HISS run on Ca₂CuFeO₃S (100) surface in P4/nmm, no. 129, 7.5 Å thin film finished: largest single-site spin moment (m_max) = 4.078 Bohr magnetons
HSEsol run on trirutile MgBi₂O₆, Nb_Mg center, substituted fraction x = 1/4 finished: calculated maximum bandgap in the neighbourhood of the Fermi energy = 0.275 eV, calculated highest occupied to lowest unoccupied eigenvalue gap = 0.000 eV [experimental value: undoped MgBi2O6 (trirutile, P42/mnm): band gap = 1.66 eV (powder, UV-Vis diffuse reflectance)]
HSE06 run on Ti₁₇Sn in Cmme, no. 67, two solute atoms far from each other (remark: doubtful: it includes the strain energy of another functional's geometry) finished: binding energy E_b of the defect pair (negative for attraction) = 0.081 eV
optPBE-vdW run on alpha-NbPd₃, Re_Pd center (site 1 of 2), substituted fraction x = 1/27 finished: DOS near E_F (about ±0.4 eV) = 0.577 states/eV per atom
HSE06 run on Ta₂Si in I4/mcm, no. 140, Ag_Ta center, substituted fraction x = 1/16 finished: substitution energy = 2.48 eV
SevenNet-l3i5 (machine-learned potential) run on TaNbGe (001) surface in Pnma, no. 62, 12.7 Å thin film finished: specific surface energy = 1.83 J m-2
r2SCAN run on Mg3AgIn in Pm-3m finished: unit-cell edge length a = 6.808 Å
PBEsol run on NdSeF (100) surface in P4/nmm, no. 129, 4.0 Å thin film finished: EA = 5.15 eV